- B3N2P (space group I-4m2, no. 119), [110] axis strained uniaxially by -0.8%: PET-MAD-S 1.6 (machine-learned potential) V/N 7.6 Å3/atom
- NiAs-type ScTe, [1-100] axis strained uniaxially by +1%: HISS V/N 25.5 Å3/atom
- SiGe (space group R-3m), +2% biaxial strain in the (11-20) plane: GFN1-xTB (tight binding) V/N 23.6 Å3/atom
- Ru2Si (space group Fm-3m), at 4 GPa: CHGNet 0.3.0 (machine-learned potential) V/N 15.0 Å3/atom
- Ti-Ru-Pd-Pt compound TiRuPdPt (space group Pmmm, no. 47): DFT-r2SCAN V/N 14.5 Å3/atom
- Ta-W-Cu compound Ta2WCu (space group Fm-3m, no. 225): vdW-DF-cx V/N 16.0 Å3/atom
- LaInO3 (space group R-3c): DFT-r2SCAN V/N 14.1 Å3/atom [measured: LaInO3 (Pnma): volume 13.97 Å³/atom (295 K, diffraction)]
- Ba2LuPO6 (space group Fm-3m): vdW-DF2 V/N 13.6 Å3/atom
- TiPSe (space group Immm, no. 71): MS0 V/N 16.6 Å3/atom
- ordered Cd0.75Zn0.25Se0.75Te0.25 (space group Pm, no. 6), -0.8% isotropic strain within the (010) plane: PET-MAD-S 1.6 (machine-learned potential) V/N 28.5 Å3/atom
- In4GaAsSb4 (space group R3m): DFT-r2SCAN V/N 32.6 Å3/atom
- Ni-Ag compound NiAg5 (space group Cmmm, no. 65), +0.75% isotropic strain within the (001) plane: MACE-MPA-0 (machine-learned potential) V/N 16.9 Å3/atom
- Mg-Zn-In compound Mg4Zn3In (space group P4/mmm, no. 123): r2SCAN+D3(BJ) V/N 18.3 Å3/atom
- LiZnNO4 (space group I-4, no. 82): DFT-HSE06 V/N 10.4 Å3/atom
- manganese aluminum germanide Mn2AlGe (space group I4mm, no. 107), [110] axis strained uniaxially by +1%: r2SCAN+rVV10 V/N 13.3 Å3/atom
- MgBiSbF8 (space group Cm, no. 8): HSE06+D3(BJ) V/N 14.0 Å3/atom